DFT results

- BaPt2Cu2Au (Cccm): HSE volume per atom 19.1 Å³/atom
- HfMoSn3Se10 (Cm): rev-vdW-DF2 volume per atom 25.5 Å³/atom
- cubic Zn2Pd6B (Fm-3m): PET-MAD-S 1.6 (machine-learned potential) volume per atom 14.1 Å³/atom
- orthorhombic Pt5Zn3V (Imm2): HSE (remark: doubtful: the cells may be in different spin or electronic states, so their differences needn't come from the stated change) volume per atom 14.6 Å³/atom
- tetragonal FeNi3 (P4/mmm): r²SCAN volume per atom 10.8 Å³/atom [experimental value: FeNi3 (Pm-3m): volume 11.14 Å³/atom (diffraction)]
- Ga4AlBN4BiSb (Cm): r²SCAN volume per atom 14.9 Å³/atom
- orthorhombic Cu2Pd5AgFe (Fmm2): GGA-PBEsol volume per atom 13.8 Å³/atom
- tetragonal AlYSi (I41md): r²SCAN volume per atom 20.3 Å³/atom [experimental value: AlYSi (Cmcm): volume 19.57 Å³/atom (diffraction)]
- monoclinic PbO2 (lead(IV) oxide) (C2/m): GGA-PBEsol volume per atom 14.8 Å³/atom [experimental value: PbO2 (P42/mnm): volume 13.88 Å³/atom (diffraction)]
- triclinic Pb3Se2Br2 (P-1): GGA-PBEsol volume per atom 33.5 Å³/atom
- rhombohedral In4MnMgSe8 (R3m): GGA-PBEsol volume per atom 25.3 Å³/atom
- tetragonal Al8Ru3Co3Pt2 (I4/mmm): GGA-PBEsol volume per atom 12.7 Å³/atom
- InLiSi2O6 pyroxene: SevenNet-l3i5 (machine-learned potential) volume per atom 11.7 Å³/atom [experimental value: volume 11.19 Å³/atom (diffraction)]
- Cu4TeSeS2 (P1): r²SCAN volume per atom 19.5 Å³/atom
- tetragonal ZnCdMg2O4 (I-42m): GGA-PBEsol volume per atom 12.8 Å³/atom
- hexagonal AlCo3 (P-6m2): GGA-PBEsol volume per atom 11.1 Å³/atom
- VRh (P2/m): GGA-PBEsol volume per atom 13.3 Å³/atom [experimental value: VRh (P4/mmm): volume 13.58 Å³/atom (diffraction)]
- monoclinic Cu6Ni3Co (C2): SevenNet-0 (machine-learned potential) volume per atom 11.3 Å³/atom
- rhombohedral Cd8Sr4Ca3Ba (R3m): r²SCAN volume per atom 36.6 Å³/atom
- InGaSe2 (P3m1): PET-OMAD-S+D3(BJ) (machine-learned potential) volume per atom 25.0 Å³/atom
- CdHgAsBr (Pmma): rVV10 volume per atom 31.9 Å³/atom
- Nb2SnTe6 (C2/m): r2SCAN+rVV10 volume per atom 29.0 Å³/atom
- galena (PbS) (Fm-3m): AM05 volume per atom 25.8 Å³/atom [experimental value: volume 26.06 Å³/atom (250 K, diffraction)]
- tetragonal CoCaF4 (I41/a): r²SCAN volume per atom 12.5 Å³/atom